Computed values

* ordered HfSe1.5S1.5, 2D sheet: PBE (remark: without LO-TO splitting) highest Γ-point phonon frequency 512 cm^-1
* Al4PAs2Sb (space group Cm), in the Ga4PAs2Sb lattice: PBE (remark: without LO-TO splitting) highest Γ-point phonon frequency 397 cm^-1
* AlGaIn5N7 (space group R3m): PBE (remark: without LO-TO splitting) highest Γ-point phonon frequency 733 cm^-1
* GaInSSe (space group P-6m2), -3% [1-100] uniaxial strain: PET-OMat-S+D3(BJ) (machine-learned potential) (remark: without LO-TO splitting) highest Γ-point phonon frequency 323 cm^-1
* rock-salt HfN, biaxially strained by -2.4% in the (001) plane: PET-OMat-S (machine-learned potential) (remark: without LO-TO splitting) highest Γ-point phonon frequency 542 cm^-1
* PbGe (space group F-43m), in the PbSn lattice: MS2 (remark: without LO-TO splitting) highest Γ-point phonon frequency 137 cm^-1
* AuNb (space group P4/mmm): PBE (remark: without LO-TO splitting) highest Γ-point phonon frequency 137 cm^-1
* B2 AgMg (space group Pm-3m): PW91 (remark: without LO-TO splitting) highest Γ-point phonon frequency 193 cm^-1
* AlWN (space group P4/nmm): PET-OMAD-S (machine-learned potential) (remark: without LO-TO splitting) highest Γ-point phonon frequency 694 cm^-1
* GaAl3As3Bi (space group R3m): PBEsol (remark: without LO-TO splitting) highest Γ-point phonon frequency 360 cm^-1
* In4GeO8 (space group C2/m): MACE-MPA-0 (machine-learned potential) (remark: without LO-TO splitting) highest Γ-point phonon frequency 671 cm^-1
* alpha-cristobalite SiO2, biaxially strained by +0.75% in the (001) plane: PBEsol (remark: without LO-TO splitting) highest Γ-point phonon frequency 1187 cm^-1; vs measured: unstrained SiO2 (P41212): highest zone-centre phonon = 1196 cm⁻¹ (powder, infrared spectroscopy)